With DFT-r2SCAN, we obtain for GaBP₂ (#156) (-1% biaxial strain in the (0001) plane) a computed band gap of 0.40 eV.
Calculations on HfSnTe₄ (#82) with DFT-PBEsol (remark: doubtful: the gap is so narrow that the bands may be crossed or inverted) yield a computed band gap of 0.10 eV.
In the lab, unstrained ZnSe (F-43m) shows a band gap of 2.7 eV (bulk). With GW (G₀W₀@PBE), we obtain for zinc selenide (ZnSe) (+2% biaxial strain in the (001) plane, other dimensions held) a computed band gap of 2.13 eV.
As measured, TiAl (P4/mmm) has a band gap of 0 eV (metallic, no gap). Calculations on titanium aluminide (TiAl) (#62) with DFT-r2SCAN yield a computed band gap of 0.00 eV.
Calculations on SrHgO₂ (#166) (on the lattice of BaHgO2) with WC yield a computed band gap of 2.06 eV.
Measurements on BAs (cubic (zinc blende), F-43m) find a band gap of 1.82 eV (single crystal, 300 K, UV-visible absorption). With GW (G₀W₀@PBE), we obtain for w-boron arsenide a computed band gap of 1.72 eV.
Measurements on unstrained ZnO (zinc blende, F-43m) find a band gap of 3.27 eV. Calculations on zinc-blende ZnO (-1.2% uniaxial strain along [110]) with GW (G₀W₀@PBE) yield a computed band gap of 1.79 eV.
Calculations on SrGaSiH (#156) (+2.4% biaxial strain in the (0001) plane) with HSE06@PBE yield a computed band gap of 0.71 eV.
When KTaO3 (Pm-3m) is measured, the band gap is 3.6 eV (n-type). With DFT-r2SCAN, we obtain for KTaO3 (Pm-3m) a computed band gap of 2.58 eV.
With DFT-r2SCAN, we obtain for Ir₃Pt (#187) a computed band gap of 0.00 eV.
As measured, unstrained BN (cubic, F-43m) has a band gap of 6.5 eV. With HSE06@PBE, we obtain for c-boron nitride (-4.5% biaxial strain in the (001) plane, other dimensions held) a computed band gap of 5.52 eV.
With GLLB-SC, we obtain for B₃N₂As (#119) (+1.6% biaxial strain in the (001) plane, other dimensions held) a computed band gap of 1.50 eV.
In experiments on CsCdCl3 (P63/mmc), the optical gap is 4.75 eV (optical absorption). Calculations on cubic cesium cadmium chloride (#221) with HSE06@PBE yield a computed band gap of 2.99 eV.
Experimentally, Pd (Fm-3m) has a band gap of 0 eV (a metal, no gap). Calculations on palladium (Pd) with WC yield a computed band gap of 0.00 eV.
Calculations on double perovskite barium magnesium tungstate (#225) (at 10 GPa) with DFT-PBEsol yield a computed band gap of 2.95 eV.
With PBE0, we obtain for ordered Sc₀.₅In₀.₅N (#122) a computed band gap of 3.68 eV.